First-principles data

C4H9PO4Se [Pc], at 4 GPa by DD-r2SCANH → calculated E_g^dir 6.761 eV
C8H20Cl4Se2Sn [P21/c], at 2 GPa by r2SCAN+D3(BJ)-ATM → calculated E_g^dir 3.097 eV
Hf3B4 [Immm] by LDA (remark: doubtful: the average over energy may be far from the value at the Fermi level itself, and can even change the other way) → DOS within ~0.2 eV of E_F 0.404 states/eV per atom
cubic Hf3N4 [I-43d], +1.5% biaxial strain in the (110) plane by HSE → calculated energy gap 1.90 eV [lab value: unstrained Hf3N4 (I-43d): band gap 2.05 eV (soft X-ray absorption and emission spectroscopy)]